Computed values

| compound | space group | case | observed | theory | remark | result |
|---|---|---|---|---|---|---|
| RuRhAl2 | P4/mmm | -2% uniaxial strain along [110] | - | PBE | - | lowest optical phonon at the zone centre (negative if imaginary) 133.4 cm⁻¹ |
| WMoTe4 | P-6m2 | 1.5 GPa | - | rev-vdW-DF2 | - | computed smallest direct gap 0.961 eV |
| Li2BiSbS4 | Pmma | 1.5 GPa | - | PET-OMAD-S (machine-learned potential) | - | volume 19.8 Å³/atom |
| Fe3Co8Pd | P2/m | biaxially strained by -2% in the (010) plane | - | PET-OMat-S (machine-learned potential) | - | volume 11.3 Å³/atom |
| HfTi2N3 | I4/mmm | biaxially strained by -1.2% in the (100) plane | - | PBEsol | - | lattice constant c 12.83 Å; density 8.789 g/cm³; mean distance to the nearest neighbour 2.075 Å; shortest distance from Ti to its first shell of neighbours 2.033 Å; longest distance from Ti to its first shell of neighbours 2.222 Å; strain normal to the (100) plane 0.808 % |
| Cs-I | - | -0.8% [001] uniaxial strain | unstrained Cs (Im-3m): volume = 111.66 Å³/atom (78 K, diffraction) | PBEsol | - | volume 108.5 Å³/atom |
| SnPbSi6 | P-42m | - | - | PBEsol | without LO-TO splitting | highest zone-center phonon frequency 453 cm-1 |
| Zr2Nb4C3 | P-3m1 | - | - | PBE | - | density of states within about 0.2 eV of the Fermi level 0.620 states/eV per atom |
| GeSb2SeTe3 | R3m | +1.6% biaxial strain parallel to (0001), zero out-of-plane strain | - | rev-vdW-DF2 | doubtful | density of states within about 0.2 eV of the Fermi level 0.251 states/eV per atom |
| Ga6Te3Se2S | - | 2D form, under an in-plane biaxial strain of +1% | - | PBE | - | computed band gap 1.46 eV |
| SnGe3 | P63mc | - | - | PBE | - | volume 26.9 Å³/atom |
| Fe2CoNi | P4/mmm | biaxially strained by -0.5% in the (001) plane | - | PBEsol | - | density of states within about 0.2 eV of the Fermi level 1.238 states/eV per atom; spin polarisation near the Fermi level -73.61 %; largest spin moment on one atom 2.802 μB |
| MnFeNi6 | P4/mmm | +0.5% biaxial strain in the (001) plane | - | PBE | - | density of states within about 0.2 eV of the Fermi level 0.718 states/eV per atom; spin polarisation near the Fermi level -35.60 %; largest spin moment on one atom 3.201 μB; energy relative to the unstrained cell 0.455 meV/atom; mean in-plane stress, positive in tension 1.235 GPa |
| Sc4InAl2N7 | R3m | +0.75% [1-100] uniaxial strain | - | PET-OMat-S (machine-learned potential) | - | volume 10.9 Å³/atom |
| CdAlS2Cl | P2/m | 4.5 GPa | - | r²SCAN | - | mean electron effective mass 0.32 m_e |
| TaCuAl10 | R-3 | - | - | PET-OMat-S (machine-learned potential) | without LO-TO splitting | highest zone-center phonon frequency 357 cm-1 |
| PdPt3Ge2Si2 | Pm | - | - | SevenNet-l3i5 (machine-learned potential) | - | volume 16.2 Å³/atom |
| NaBiSSe | I41md | -1.5% biaxial strain in the (110) plane | - | PBE | - | hole mass (harmonic mean over directions) 0.142 m_e; energy relative to the unstrained cell 2.594 meV/atom; mean in-plane stress, positive in tension -1.024 GPa |
| Pt2Co3AgAl6 | P-3m1 | - | - | PET-OMat-S (machine-learned potential) | - | shear modulus (Hill average) 42.44 GPa; Young's modulus (Hill average) 116.6 GPa; elastic constant C11 246.2 GPa; elastic constant C12 120.0 GPa; elastic constant C13 96.67 GPa; elastic constant C33 259.5 GPa |
| HfSi5N8 | Pm | - | - | LDA | - | hole mass (harmonic mean over directions) 1.225 m_e |
| Zr3C | P6322 | - | - | PBEsol | - | density of states within about 0.2 eV of the Fermi level 0.970 states/eV per atom |
| CdSnSbBi | R3m | +1.5% biaxial strain parallel to (0001), zero out-of-plane strain | - | PBE+SOC | - | density of states within about 0.2 eV of the Fermi level 0.154 states/eV per atom |
| HfSiO4 | Ima2 | - | - | PBE | doubtful | lattice constant c 10.87 Å |
| Dy4Zr5Ni2As4 | P4/mbm | - | - | PBE | 4f levels left out | computed gap between filled and empty bands at the mesh's k-points, which can be wider than the band gap (0 if under 0.1 eV) 0.00 eV |
| In3GaTeSe3 | P3m1 | -1% [11-20] uniaxial strain | - | PBE+D3(BJ) | - | lattice constant a 4.044 Å; lattice constant c 16.59 Å; density 5.540 g/cm³; mean distance to the nearest neighbour 2.649 Å; shortest distance from In to its first shell of neighbours 2.617 Å; longest distance from In to its first shell of neighbours 2.790 Å |
| β-PbF2 | - | - | highest zone-centre phonon = 257 cm⁻¹ (300 K, Raman scattering) | PBEsol | without LO-TO splitting | highest zone-center phonon frequency 261 cm-1 |
| wurtzite AlSb | P63mc | - | AlSb (F-43m): highest zone-centre phonon = 319 cm⁻¹ (infrared reststrahlen reflectivity) | PBE | without LO-TO splitting | highest zone-center phonon frequency 312 cm-1 |
| Al4TeSe2S | P3m1 | - | - | PBE+D3(BJ) | - | density 3.517 g/cm³; mean distance to the nearest neighbour 2.472 Å; lattice constant a 3.771 Å; lattice constant c 16.32 Å; mean distance from the Al site to its 4 nearest neighbours 2.498 Å |
| In3AlO6 | R3 | biaxially strained by -3.6% in the (0001) plane | - | PBE+D3(BJ) | - | volume 11.5 Å³/atom |
| VOBr | - | 2D form, under an in-plane biaxial strain of +0.75% | - | PBEsol | - | work function 4.99 eV |
| TiWCoAl5 | P4/mmm | - | - | LDA | - | lowest optical phonon at the zone centre (negative if imaginary) 84.31 cm⁻¹ |
| InGaAlP3 | Imm2 | - | - | r²SCAN+D3(BJ) | - | hole mass (harmonic mean over directions) 0.266 m_e |